Compound  Space group  Case  Theory  Calculated band gap [eV]  lab value
tetragonal ZnAg  I41/amd  -  r2SCAN+SOC  0.00  ZnAg (phase not stated): band gap 0 eV (metallic, no gap)
CuAlSTe  Cc  +3% biaxial strain in the (001) plane, other dimensions held  TASK  2.28  -
orthorhombic ZnSn5  Cmmm  -  AM05  0.00  -
hexagonal ZrPdSi  P-62m  -  vdW-DF3-opt2  0.00  -
rhombohedral Y6BiO12  R-3  -1.6% uniaxial strain along [0001]  HSE06  0.00  -
rhombohedral KNa2Au3SbP  R3m  -  BEEF-vdW  0.57  -
rock-salt SrS  Fm-3m  -0.8% uniaxial strain along [111]  DD-r2SCANH  4.12  unstrained SrS (Fm-3m): band gap 4.1 eV
orthorhombic Bi4O4TeS  Cmmm  -  r2SCAN  0.61  -
tetragonal KN3  I4/mcm  -  DD-r2SCANH  7.70  -
tetragonal HfTa2WO10  P4mm  +3.6% shear strain between [110] and [001]  HSE06  3.13  -
TiAl3-type TaPd3  -  -  WC  0.00  -
cubic CsPbCl3  Pm-3m  -  M06-SX  3.19  -
AlZr2Au3  P4/mmm  on the lattice of MgZr2Au3  PBEsol  0.00  -
orthorhombic ordered Sc0.75Al0.25N  Cmmm  -1.5% biaxial strain in the (001) plane, other dimensions held  HSE06  1.20  -
monoclinic SrAlSiN3  P21  -  HSE06  4.62  -
rhombohedral ZrMoTiTe6  R3  -  rVV10  0.00  -